Calculated properties

## SmPt2Zn2 (P4/mmm), +0.8% biaxial strain in the (110) plane
PBEsol+U+SOC results
density of states within about 0.2 eV of the Fermi level: 0.864 states/eV per atom

## Hf3Ti5Zn2 (Amm2)
r2SCAN results
remark: doubtful: it relaxed to a cell whose proportions differ from the given one's by over 8%
density of states within about 0.2 eV of the Fermi level: 1.208 states/eV per atom

## MoB (I41/amd), P = 10 GPa
WC results
density of states within about 0.2 eV of the Fermi level: 0.315 states/eV per atom

## Pt4Cu3Al (I4/mmm), +2% biaxial strain in the (001) plane
PBEsol results
density of states within about 0.2 eV of the Fermi level: 0.357 states/eV per atom
energy relative to the unstrained cell: 2.995 meV/atom
mean in-plane stress, positive in tension: 1.886 GPa

## Ni3Fe (Pmmn), -2% biaxial strain in the (001) plane
PBEsol results
remark: doubtful: the average over energy may be far from the value at the Fermi level itself, and can even change the other way
density of states within about 0.2 eV of the Fermi level: 0.814 states/eV per atom

## LiRhSi2 (P4/nmm)
r²SCAN+SOC results
density of states within about 0.2 eV of the Fermi level: 0.254 states/eV per atom

## AuPbSb (F-43m)
LDA results
density of states within about 0.2 eV of the Fermi level: 0.307 states/eV per atom
mean Fermi velocity: 7.429 10⁵ m/s

## Zn4Cu3 (I4/mmm)
r2SCAN results
density of states within about 0.2 eV of the Fermi level: 0.225 states/eV per atom

## Ca2Zn4AlSi3 (C222)
optB86b-vdW results
remark: doubtful
density of states within about 0.2 eV of the Fermi level: 0.216 states/eV per atom

## Pt4Fe4Ga (I4/mmm)
AM05 results
density of states within about 0.2 eV of the Fermi level: 0.886 states/eV per atom
spin polarisation near the Fermi level: -65.54 %
largest spin moment on one atom: 2.758 μB

## MgVN2 (P63/mmc)
LDA results
density of states within about 0.2 eV of the Fermi level: 0.602 states/eV per atom
spin polarisation near the Fermi level: -11.23 %
largest spin moment on one atom: 0.298 μB

## AuZn5Ga4 (R-3m)
r2SCAN results
density of states within about 0.2 eV of the Fermi level: 0.287 states/eV per atom

## Fe2CoNi (P4/mmm), -4.5% biaxial strain in the (110) plane, other dimensions held
PBEsol results
density of states within about 0.2 eV of the Fermi level: 1.102 states/eV per atom
mean Fermi velocity: 2.467 10⁵ m/s
spin polarisation near the Fermi level: -67.74 %
largest spin moment on one atom: 2.533 μB
energy relative to the unstrained cell: 83.68 meV/atom
mean in-plane stress, positive in tension: -30.49 GPa

## TcCuF6 (R-3), in the TcAgF6 lattice
WC results
remark: doubtful: the average over energy may be far from the value at the Fermi level itself, and can even change the other way
density of states within about 0.2 eV of the Fermi level: 1.773 states/eV per atom

## LaMnGe (P4/nmm), -1% uniaxial deformation along [001]
BEEF-vdW results
density of states within about 0.2 eV of the Fermi level: 0.874 states/eV per atom
spin polarisation near the Fermi level: -65.30 %
largest spin moment on one atom: 2.191 μB
energy relative to the unstrained cell: 0.386 meV/atom
uniaxial stress, positive in tension: -0.371 GPa
experiment: unstrained LaMnGe (P4/nmm): ordered moment = 3.58 μB (for Mn, 2 K, neutron powder diffraction)

## TiV5Mo2 (I4/mmm)
r²SCAN+rVV10 results
density of states within about 0.2 eV of the Fermi level: 1.488 states/eV per atom

## Co3NiAl2 (Cm), +1.6% biaxial strain in the (100) plane
r2SCAN results
density of states within about 0.2 eV of the Fermi level: 0.634 states/eV per atom
spin polarisation near the Fermi level: -45.45 %
largest spin moment on one atom: 1.662 μB
energy relative to the unstrained cell: 1.121 meV/atom
mean in-plane stress, positive in tension: 0.879 GPa

## Zr3TiC2Pb2 (P3m1)
PBEsol results
density of states within about 0.2 eV of the Fermi level: 0.476 states/eV per atom
shear modulus (Hill average): 77.31 GPa
Young's modulus (Hill average): 192.6 GPa
elastic constant C11: 231.1 GPa
elastic constant C12: 70.81 GPa
elastic constant C13: 78.24 GPa

## V4W4Sn (Imm2)
PBEsol results
density of states within about 0.2 eV of the Fermi level: 0.959 states/eV per atom

## LaCrC2 (Amm2), P = 8 GPa
HSE06 results
density of states within about 0.2 eV of the Fermi level: 0.170 states/eV per atom
spin polarisation near the Fermi level: -7.73 %
largest spin moment on one atom: 2.399 μB

## Sn2SiPTe2 (P-4m2)
optB88-vdW results
density of states within about 0.2 eV of the Fermi level: 0.561 states/eV per atom

## AgNi2AlTe4 (I-42m), in the AgZn2AlTe4 lattice
vdW-DF-cx results
density of states within about 0.2 eV of the Fermi level: 0.804 states/eV per atom

## ScBi (Pm-3m)
SCAN results
density of states within about 0.2 eV of the Fermi level: 1.370 states/eV per atom

## Pd2AuTe6 (P-31m)
HSE06 results
density of states within about 0.2 eV of the Fermi level: 0.440 states/eV per atom